Simulation summary

neodymium pyrogermanate (space group Fd-3m) by DFT-r2SCAN => K0 202 GPa
K2PdTe (space group Cmcm) by r2SCAN+rVV10 => K0 25 GPa
Rh2Co (space group Cm) by DFT-r2SCAN => K0 242 GPa
Tl3PbZrTe4I (space group P41) by r2SCAN+rVV10 => K0 25 GPa
Al2GaSi2As3 (space group R3m) by r2SCAN+rVV10 => K0 81 GPa
BeLiSb (space group R3m) by r2SCAN+rVV10 => K0 59 GPa
boron oxide (space group Ia-3) by DFT-r2SCAN => K0 3 GPa; vs experiment: B2O3 (Cmc21): bulk modulus 169 GPa (powder, synchrotron X-ray diffraction in a diamond anvil cell)
triclinic ruthenium tetraphosphide by DFT-r2SCAN => K0 157 GPa
ZnAlSbTe (space group Pmn21) by r2SCAN+rVV10 => K0 54 GPa
TlAl3Te5 (space group R32) by DFT-r2SCAN => K0 20 GPa
Pd4CuO5 (space group C2/c) by r2SCAN+U => K0 177 GPa
CoMnGe (space group Ima2) by DFT-r2SCAN => K0 148 GPa